First-principles data

Calculations on antimony substituting for silicon in Ga1 Pt1 Si1 in No. 216 (1 in 8) with N12 yield a substitutional energy of 0.35 eV.

Calculations on the (100) As2 Ga5 P1 Sb2 surface in No. 119 (8.2 Å film) with hybrid DFT (HSE06) yield a surface energy per unit area of 0.58 J m-2.

Calculations on GaAlPAs in P3m1 with hybrid DFT (HSE06) yield a computed direct gap Eg,dir of 1.981 eV.

Measurements on CdTe (F-43m) find a volume of 34.01 Å³/atom (diffraction). Calculations on NaCl-type cadmium(II) telluride with DFT (PBEsol) yield a V/N of 27.1 A^3/atom.

With DFT (r2SCAN), we obtain for the (11-20) La3 N2 S1 surface in No. 164 (3.8 Å film) an E_vac − EF of 2.55 eV.

With DFT (LDA), we obtain for the (10-10) Ca1 Y3 surface in No. 194 (12.6 Å film) (remark: doubtful: it includes the strain energy of another functional's geometry) a surface energy per unit area of 0.95 J m-2.

Calculations on tin substituting for indium in chalcopyrite AISe in No. 122 (1 in 8) with DFT (r2SCAN) yield a computed highest occupied to lowest unoccupied eigenvalue gap of 0.000 eV.

With hybrid DFT (HSE06), we obtain for a (11-20) film of HgGeS (about 9 Å thick, with Sn for the outermost Ge) a computed direct gap Eg,dir of 1.341 eV.

With PET-OMat-S (machine-learned potential), we obtain for sulfur substituting for silicon in barium silicide in No. 212 (1 in 32) a substitutional energy of -1.11 eV.

In experiments on Co2FeSi (Fm-3m), the ordered moment is 2.6 μB (L2_1 full Heusler, for Fe, 300 K, XMCD at L2). Calculations on Heusler Co2FeSi with OFR2 yield an average DOS within approximately ±0.4 eV of the Fermi level of 0.867 states/eV per atom, a spin polarisation of the electronic states near the Fermi level of -63.28 % and a largest single-site spin moment (m_max) of 2.906 Bohr magnetons.

With DFT (LDA), we obtain for a slab model of the (10-10) surface of Br6 Na1 Rb2 Rh1 (about 13 Å thick (on the ordered crystal's own axes), with Cs for the outermost Rb) an electron affinity χ of 3.74 eV.

Calculations on the (110) surface of PtCuAl in F-43m (6.1 Å film) with DFT (PBEsol) yield a surface energy per unit area of 1.35 J m-2.

Measurements on Y2O3 (Ia-3) find a shear modulus of 65 GPa and a Young's modulus of 170 GPa (ceramic). With MACE-MPA-0 (machine-learned potential), we obtain for yttrium sesquioxide in No. 167 a shear modulus (VRH average) of 59.66 GPa, a Hill-averaged Young's modulus of 155.9 GPa, a c11 of 239.5 GPa, a c12 of 123.9 GPa, a c13 of 84.47 GPa and a c33 of 172.4 GPa.

Calculations on molybdenum substituting for iron in Fe1 Nb2 V3 in No. 166 (1 in 4) with MS-B86bl (remark: doubtful: it includes the strain energy of another functional's geometry) yield a substitutional energy of 0.13 eV.

With DFT (PBEsol), we obtain for the (010) lithium platinate surface in No. 12 (9.0 Å film) a surface energy per unit area of 2.78 J m-2.

With hybrid DFT (HSE06), we obtain for the (110) Ni1 Rh1 Y4 surface in No. 15 (12.4 Å film) an average DOS within approximately ±0.2 eV of the Fermi level of 0.745 states/eV per atom.

With DFT (PBEsol), we obtain for B substituting for C in BaCF in C2/m (1 in 8) (remark: doubtful: the cell isn't fully relaxed) a substitutional energy of 2.28 eV.

With DFT (PBEsol), we obtain for As1 B4 P2 Sb1 in No. 160 a V/N of 13.6 A^3/atom.

With DFT (r2SCAN), we obtain for Sc4Li2AlGa3 in Amm2 a mean interatomic distance between aluminum and its 9 nearest neighbouring atoms of 2.839 angstrom.

With DFT (PBEsol), we obtain for a slab model of the (11-20) surface of Ba1 O6 Rh1 Te1 (about 8 Å thick (on the ordered crystal's own axes), with S for the outermost O) a computed band gap Eg of 0.00 eV.

Calculations on a neutral Au vacancy in YAuO2 in R-3m (28-atom cell, from the pure elements) with DFT (r2SCAN) yield a defect formation enthalpy ΔHf of 1.55 eV.

With r²SCAN+rVV10, we obtain for germanium substituting for aluminum in Al1 Cu1 S4 Zn2 in No. 121 (1 in 5) a net spin magnetization integrated over the cell of 1 Bohr magnetons and a largest single-site spin moment (m_max) of 0.174 Bohr magnetons.

With hybrid DFT (HSE06), we obtain for Ca substituting for Y (18-fold site) in YPd3AuB in P6/mmm (1 in 6) (remark: doubtful: it includes the strain energy of another functional's geometry) a substitutional energy of 0.44 eV.

Calculations on a neutral O vacancy (site 8 of 8) in SrUSe2O8 in P-1 (24-atom cell, from the pure elements) with DFT (PBEsol) yield a defect formation enthalpy ΔHf of 2.59 eV.

With DFT (LDA), we obtain for I1 La1 Tl1 in No. 164 a computed direct gap Eg,dir of 0.698 eV.

With optB86b-vdW, we obtain for the (110) Ba1 S4 Ti1 surface in No. 15 (12.7 Å film) an IP of 4.94 eV.

Calculations on aluminum substituting for nickel (14-fold site) in dinickel germanide in No. 194 (4.17% Al) with MS0 yield an average DOS within approximately ±0.4 eV of the Fermi level of 0.516 states/eV per atom.

With MACE-MPA-0 (machine-learned potential), we obtain for the (100) anti-Ruddlesden-Popper Na4OI2 surface (9.3 Å film) a surface energy per unit area of 0.24 J m-2.

Calculations on Cu3 Rh3 S8 in No. 166 with DFT (PBEsol) yield a c33 of 142.8 GPa, a c44 of 25.82 GPa and a νH of 0.390.

With DFT (PBEsol), we obtain for a neutral O vacancy (site 1 of 2) in RbCO2 in Pbam (32-atom cell) a computed widest gap in the density of states around EF of 2.077 eV and a computed highest occupied to lowest unoccupied eigenvalue gap of 0.737 eV.

With DFT (LDA), we obtain for chromium substituting for tungsten in W1 Zn6 in No. 225 (1 in 4) (remark: doubtful) an average DOS within approximately ±0.4 eV of the Fermi level of 0.385 states/eV per atom and a net spin magnetization integrated over the cell of 1.541 Bohr magnetons.

Calculations on Ge3 Hf2 Ni2 Si1 in No. 6 with DFT (PBEsol) yield an average DOS within approximately ±0.4 eV of the Fermi level of 0.308 states/eV per atom and an excess enthalpy over a mechanical mixture of Cmcm HfNiSi2 and Cmcm HfNiGe2 of 8.700 meV per atom.